Simulation summary

Formula  Space group  Case  Method  Remark  WF [eV]  observed
Ga4In4Mg(001) surface  I4/mmm, #139  9.4 Å thick  GAM  -  3.8  -
AuCaZn3  -  (100)-cut slab, around 8 angstroms thick, outermost gold swapped out for silver  DFT-HSE06  -  3.5  -
Hf4InGaN2  P-6m2  (11-20) surface, 8.0 Å film  optB88-vdW  -  3.6  -
Ru2SiW  -  (110)-cut slab, roughly 8 angstroms thick, using the ordered phase's crystallographic axes, outermost ruthenium atoms replaced by iron  DFT-r2SCAN  doubtful  4.5  -
TiTe2  P63mc  sheet, 2 layers  rVV10  doubtful: the result may have an error that comes from the set-up or the analysis  5.0  TiTe2 (1T-CdI2 type, P-3m1): work function = 5.5 eV ((001) face, very-low-energy electron diffraction)
Ru5Rh  C2/m  (001) surface, 8.5 Å film  DFT-r2SCAN  -  5.0  -
Rh3V2(001) surface  Immm, #71  6.9 Å thick  r2SCAN+SOC  -  4.1  -
As2CaPd(001) surface  Cmcm, #63  6.9 Å thick  DFT-PBEsol  -  4.2  -
Mo4Nb5(10-10) surface  P-3m1, #164  7.8 Å thick  DFT-PBEsol  -  3.9  -
La2AsTe  P4/mmm  (110) surface, 9.4 Å film  HSE03  doubtful  2.9  -
Bi2GaZr6(10-10) surface  P-62m, #189  19.9 Å thick  DFT (LDA)  -  4.0  -
MgHf2Ir3  P4/mmm  (110) surface, 8.9 Å film  MGGAC  -  4.5  -
MgScZr2  -  (110)-cut slab, around 9 angstroms thick, outermost magnesium swapped out for cadmium  vdW-DF2  -  3.1  -
LaNi2Ga  -  (10-10) film, about 11 Å thick (on the ordered crystal's own axes), with Y for the outermost La  DFT-PBEsol  -  3.8  -
Ge3NbTa4(100) surface  I4/mcm, #140  10.1 Å thick  DFT-HSE06  -  4.5  -
Al3Pd4Ti(11-20) surface  R-3m, #166  10.9 Å thick  DFT-r2SCAN  -  4.6  -